First-principles data

ReNi8 in I4/mmm was studied in r2SCAN (remark: without LO-TO splitting), where its highest phonon wavenumber at q = 0 (without LO–TO splitting) equals 299 cm-1.
ZnTi6Si in Pm-3 was studied in HSEsol (remark: without LO-TO splitting), where its highest phonon wavenumber at q = 0 (without LO–TO splitting) equals 376 cm-1.
Within PET-OMAD-S (machine-learned potential), KTaO3 in Pm-3m (+2% uniaxial strain along [111], other dimensions held) (remark: without LO-TO splitting) is found to have a highest phonon wavenumber at q = 0 (without LO–TO splitting) of 511 cm-1. When unstrained KTaO3 (cubic perovskite, Pm-3m) is measured, the highest zone-centre phonon is 838 cm⁻¹ (232 K, infrared reflectance).
AlSc2N3 in C2/m ([010]–[100] shear strain: +0.75%) was studied in PET-MAD-S 1.6 (machine-learned potential) (remark: without LO-TO splitting), where its highest phonon wavenumber at q = 0 (without LO–TO splitting) equals 762 cm-1.
Sc2ZnGa in P4/mmm was studied in PET-OMAD-S (machine-learned potential) (remark: without LO-TO splitting), where its highest phonon wavenumber at q = 0 (without LO–TO splitting) equals 274 cm-1.
Within PBEsol, Zr2C in P-31m (remark: without LO-TO splitting) is found to have a highest phonon wavenumber at q = 0 (without LO–TO splitting) of 553 cm-1.
Within optB88-vdW, ZrTe in P4/nmm (remark: without LO-TO splitting) is found to have a highest phonon wavenumber at q = 0 (without LO–TO splitting) of 195 cm-1.
Within HSE06, Zr2N2Se in P63/mmc (-0.5% biaxial strain in the (0001) plane) (remark: without LO-TO splitting) is found to have a highest phonon wavenumber at q = 0 (without LO–TO splitting) of 663 cm-1.
Cd3PbTe4 in Cm was studied in PET-OMAD-S (machine-learned potential) (remark: without LO-TO splitting), where its highest phonon wavenumber at q = 0 (without LO–TO splitting) equals 159 cm-1.
Al6Zr2Y in P6/mmm was studied in HSE06 (remark: without LO-TO splitting), where its highest phonon wavenumber at q = 0 (without LO–TO splitting) equals 433 cm-1.
Within PBEsol+D3(BJ), SrCs2F4 in I4/mmm ((001) in-plane biaxial strain of +1%) (remark: without LO-TO splitting) is found to have a highest phonon wavenumber at q = 0 (without LO–TO splitting) of 408 cm-1.
pyrite-type cadmium peroxide was studied in PET-MAD-S 1.6 (machine-learned potential) (remark: without LO-TO splitting), where its highest phonon wavenumber at q = 0 (without LO–TO splitting) equals 903 cm-1.
Within PET-OMAD-S (machine-learned potential), ordered Ta0.5Nb0.5Au4 in Cmmm (remark: without LO-TO splitting) is found to have a highest phonon wavenumber at q = 0 (without LO–TO splitting) of 198 cm-1.
Within PBEsol, delafossite CoCuO2 (remark: without LO-TO splitting) is found to have a highest phonon wavenumber at q = 0 (without LO–TO splitting) of 689 cm-1.
B2 cobalt monosilicide (under biaxial strain of -2.25% in the (001) plane, other dimensions fixed) was studied in PET-OMat-S (machine-learned potential) (remark: without LO-TO splitting), where its highest phonon wavenumber at q = 0 (without LO–TO splitting) equals 307 cm-1. Experimentally, unstrained CoSi (B20 cubic, P213) has a highest zone-centre phonon of 423.4 cm⁻¹ (single crystal, 40 K, inelastic neutron scattering).
Within PBEsol, ordered IrGa0.2Al0.8 in P4/mmm (remark: without LO-TO splitting) is found to have a highest phonon wavenumber at q = 0 (without LO–TO splitting) of 428 cm-1.